First-principles data

Q: What does PBE0 give for CsAu3Te2 (space group P-3m1)?
A: The calculated smallest direct gap is 3.546 eV.

When unstrained NaRhO2 (R-3m) is measured, the band gap is 1.8 eV (298 K, UV-vis diffuse reflectance).
Task: estimate the GW (G₀W₀@PBE) result for O3-NaRhO2 (space group R-3m) (+3% biaxial strain in the (0001) plane).
Answer: calculated smallest direct gap 2.586 eV

Task: estimate the HSE06@PBE result for perovskite potassium magnesium trifluoride (space group Pm-3m) (pressurized to 6 GPa).
Answer: calculated smallest direct gap 10.41 eV

Experimentally, BaF2 (Fm-3m) has a smallest direct gap of 11.0 eV (fluorite, single crystal, Γ15-Γ1 interband transition, above exciton peak, reflection spectra).
Task: estimate the PBE+D3(BJ) result for cubic barium difluoride.
Answer: calculated smallest direct gap 6.815 eV

Q: What does DFT (LDA) give for MgCd2S3 (space group I-4m2) (at the lattice parameters of MgZn2S3)?
A: The calculated smallest direct gap is 1.924 eV.

Q: What does HSE06@PBE give for MgCdZnTe3 (space group P3m1)?
A: The calculated smallest direct gap is 1.806 eV.

Task: estimate the DFT (r2SCAN) result for GaAlSb2 (space group P-4m2).
Answer: calculated smallest direct gap 0.863 eV

Q: What does DFT-PBEsol give for rorisite (CaFCl) (space group P4/nmm) (pressurized to 2 GPa)?
A: The calculated smallest direct gap is 5.458 eV.

In the lab, unstrained SrSe (NaCl structure, Fm-3m) shows a smallest direct gap of 4.47 eV (2 K, at X).
Task: estimate the GW (G₀W₀@PBE) result for rock salt strontium monoselenide (space group Fm-3m) (under uniaxial strain of -1.6% in the [110] direction).
Answer: calculated smallest direct gap 4.001 eV

Task: estimate the hybrid DFT (HSE06) result for antifluorite Rb2S (space group Fm-3m).
Answer: calculated smallest direct gap 3.463 eV

Task: estimate the GW (G₀W₀@PBE) result for lithium sulphide (space group Fm-3m) (at the lattice parameters of Li2Se).
Answer: calculated smallest direct gap 5.370 eV

Task: estimate the PBE+D3(BJ) result for brucite-type H2CdO2 (biaxial ε_∥ = -0.8%, (0001) plane).
Answer: calculated smallest direct gap 2.029 eV